[r²SCAN] Nb0.5Mn0.5Rh (#123), random substitutional alloy: V/N = 15.0 Å³/atom
[r²SCAN] Ba0.25Sr1.75SiO4 (#62), random substitutional alloy (remark: The cell didn't keep the structure that is given, since the atoms of one kind of site moved 0.35 Å together, so its values are those of a distorted form): V/N = 14.3 Å³/atom
[r²SCAN] CuAl0.25In0.75S2 (#122), random substitutional alloy: V/N = 20.5 Å³/atom
[r²SCAN] Cu2CdSiSe2.5S1.5 (Pmn21), random alloy: V/N = 21.1 Å³/atom
[r2SCAN+rVV10] Au2CuInO6 (#15): V/N = 12.7 Å³/atom
[r2SCAN+rVV10] vanadium(IV) sulfide (#186): V/N = 17.6 Å³/atom
[r²SCAN] double perovskite GeLa2MgO6: V/N = 11.7 Å³/atom
[r²SCAN] GaNiZr (#189): V/N = 15.5 Å³/atom
[r²SCAN] double perovskite IrLa2NiO6: V/N = 12.4 Å³/atom
[r2SCAN+rVV10] Bi2O21S6 (#2): V/N = 13.0 Å³/atom
[r²SCAN] V0.75Mg0.25B2 (#191), random substitutional alloy: V/N = 8.1 Å³/atom
[r²SCAN] ZnO0.978Te0.022 (#216), random substitutional alloy: V/N = 12.0 Å³/atom
[r²SCAN] Cr0.5Nb1.5GaC (#194), random substitutional alloy: V/N = 13.9 Å³/atom
[r²SCAN] Cr3.75W1.25Si3 (#140), random substitutional alloy: V/N = 12.9 Å³/atom
[r²SCAN] scheelite-type hafnium germanate: V/N = 10.3 Å³/atom [observed: volume = 10.34 Å³/atom (diffraction)]
[r²SCAN] BLaN2 (#2): V/N = 12.8 Å³/atom [observed: volume = 12.64 Å³/atom (diffraction)]